| formula | space group | case | theory | remark | result | measured |
|---|---|---|---|---|---|---|
| rhombohedral RbCO<sub>3</sub> | R-3c | - | TM | - | computed band gap 0.00 eV | - |
| tetragonal CoNiTa<sub>4</sub> | I422 | - | DFT-r2SCAN | - | lowest optical phonon at the zone centre (negative if imaginary) 66.89 cm⁻¹ | - |
| CdAl2O4 | P-42m | - | AFQMC | - | cohesive energy 5.357 eV/atom | - |
| NbV2C | Cmcm | - | SevenNet-l3i5 (machine-learned potential) | - | volume 11.7 Å³ per atom | - |
| tetragonal calcium thioaluminate | I422 | - | HISS | - | computed smallest direct gap 5.325 eV; hole mass (harmonic mean over directions) 1.042 m_e; shear modulus (Hill average) 24.91 GPa; Young's modulus (Hill average) 62.77 GPa; elastic constant C11 56.48 GPa; elastic constant C12 34.21 GPa | CaAl2S4 (Fddd): band gap 4.83 eV (single crystal, 13 K, optical absorption) |
| tetragonal Bi<sub>2</sub>Mn<sub>2</sub>Ba | I4/mmm | at 0.5 gigapascals | SevenNet-0 (machine-learned potential) | doubtful: it relaxed to a cell whose proportions differ from the given one's by over 8%; without LO-TO splitting | top optical phonon 141 cm⁻¹ | - |
| orthorhombic Au<sub>2</sub>Tl<sub>2</sub>Se<sub>3</sub>S | Amm2 | uniaxially strained by +2.4% along [010] | AM05 | - | density of states within about 0.2 eV of the Fermi level 0.073 states/eV per atom | - |
| trigonal AlIn<sub>3</sub>As<sub>2</sub>Sb<sub>2</sub> | P3m1 | uniaxially strained by -1% along [0001] | DFT-HSE06 | - | computed band gap 0.00 eV | - |